Simulation summary

Compound  Space group  System  experiment  Theory  net magnetization [μB/atom]
SrCoPdGa  Pmm2  1 + 1 superlattice  -  optB88-vdW  0.25
Fe3Co  Pmmn  -  Fe0.75Co0.25 (alloy, Im-3m): saturation moment per atom = 2.45 μB (magnetization)  HSE12  2.59